Calculated properties

compound & space group & case & functional & volume per atom [Å^3/atom] & experimental value \\
\hline
ZrPd8 & No. 139 & at p = 4 GPa & r²SCAN & 15 & - \\
CuAl3As2S2 & No. 115 & - & GGA-PBEsol & 20 & - \\
Ni3Ga & No. 139 & - & PET-OMat-S (machine-learned potential) & 11 & - \\
Hf3Si & No. 63 & - & BEEF-vdW & 19 & - \\
AuSe2Br6 & No. 2 & at p = 1 GPa & r2SCAN+D3(BJ) & 29 & - \\
2H-SiC & No. 186 & initially wurtzite & PBEsol+D3(BJ) & 10 & volume 10.34 Å³/atom (diffraction) \\
Ag2Sn & No. 63 & - & r²SCAN & 20 & - \\
WRu6 & No. 71 & - & PET-OMAD-S (machine-learned potential) & 14 & - \\